Calculated properties

Na2ScSbTe4 (P2/m, no. 10)
functional: MACE-MPA-0 (machine-learned potential)
bulk modulus B: 28 GPa

NbAu (Cmme)
functional: PET-OMAD-S (machine-learned potential)
bulk modulus B: 168 GPa

TaTiVN3 (P3, no. 143)
functional: PET-OMat-S (machine-learned potential)
bulk modulus B: 270 GPa

HfTaB4 (Immm, no. 71)
functional: PBEsol
bulk modulus B: 290 GPa

magnesium sulfate (MgSO4) (Pmn2_1, no. 31)
functional: PBEsol
bulk modulus B: 78 GPa
measured: MgSO4 (Cmcm): bulk modulus 64.11 GPa (neutron powder diffraction to 6.4 GPa at room temperature)

SrIrZn2 (R3m, no. 160)
functional: HSE06
bulk modulus B: 63 GPa

RaSrPd2O6 (P3m1, no. 156)
functional: PET-MAD-S 1.6 (machine-learned potential)
bulk modulus B: 74 GPa

LuTi2InC (P4/mmm, no. 123)
functional: SOGGA
bulk modulus B: 133 GPa

KInSi (P-6m2, no. 187)
functional: PET-MAD-S 1.6 (machine-learned potential)
bulk modulus B: 33 GPa

BeZnTe2 (P3m1)
functional: PET-OMAD-S+D3(BJ) (machine-learned potential)
bulk modulus B: 58 GPa

ScPtPd2 (P4/mmm)
functional: HSE06
bulk modulus B: 171 GPa

AsTeS2 (P1, no. 1)
functional: PET-OMat-S+D3(BJ) (machine-learned potential)
bulk modulus B: 13 GPa